How well do first-principles methods describe K3NaMo2O8 (C2/c)?

Volume
- measured: 17.14 Å³/atom (290 K, diffraction)
- calculated, DFT (r2SCAN): 16.94 Å³/atom
- calculated, r²SCAN+rVV10: 16.42 Å³/atom